We ran DFT (r2SCAN) on IrGa (space group No. 62) and found that its electronic density of states near the Fermi level (within about 0.2 eV) is 0.466 states/eV per atom.
When SrCa7Ni4 (space group P1) (+3% biaxial strain in the (100) plane) is calculated with hybrid DFT (HSE06), the mean atomic volume is 31.5 Å^3/atom.
We ran SCAN on InCuO (space group No. 67) (at 2.5 GPa) (remark: doubtful: the average over energy may be far from the value at the Fermi level itself, and can even change the other way) and found that its electronic density of states near the Fermi level (within about 0.4 eV) is 0.206 states/eV per atom.
When Sb2OS2 (space group C2/m) is calculated with rev-vdW-DF2, the mean atomic volume is 21.8 Å^3/atom. When Sb2OS2 (P-1) is measured, the volume is 21.36 Å³/atom (diffraction).
We ran hybrid DFT (HSE06) on Nb6InGa (space group No. 200) (uniaxially strained by -1.2% along [111]) (remark: doubtful: the cells may differ in a second way, such as a distortion that only some of them made, so their differences needn't come from the stated change) and found that its electronic density of states near the Fermi level (within about 0.2 eV) is 0.910 states/eV per atom.
When In3Al2N3Sb2 (space group No. 44) is calculated with DFT-PBEsol, the electronic density of states near the Fermi level (within about 0.2 eV) is 0.209 states/eV per atom.
We ran hybrid DFT (HSE06) on stannite copper zinc germanium sulfide (+3% strain along [001], no Poisson relaxation) and found that its E_onset (α = 10 μm⁻¹) is 2.998 eV, its reflectivity at 589 nm is 21.01 %, its n at 589 nm is 2.689, its absorption index k at 589 nm is 0.093, its n at 193 nm is 2.497 and its absorption index k at 193 nm is 1.318. In the lab, unstrained Cu2ZnGeS4 (phase not stated) shows a refractive index of 2.65 (at 886 nm, at photon energy 1.4 eV).
When CdHfSi2O7 (space group C2) is calculated with M08-SO, the computed lowest direct band-gap energy E_dir is 8.571 eV and the median of the energy distribution of optical transitions is 16.02 eV.
We ran PBEsol+DMFT on V3N (space group P-6m2) and found that its computed band gap E_g is 0.00 eV. In experiments on V3N (phase not stated), the band gap is 0 eV (metallic, no gap).
When YGe3 (space group No. 63) is calculated with DFT (r2SCAN), the mean atomic volume is 20.7 Å^3/atom.
When TiVIr6 (space group No. 187) is calculated with DFT-PBEsol, the bulk modulus K is 338 GPa.
We ran r2SCAN-L on NiZn7 (space group No. 225) and found that its electronic density of states near the Fermi level (within about 0.2 eV) is 0.254 states/eV per atom.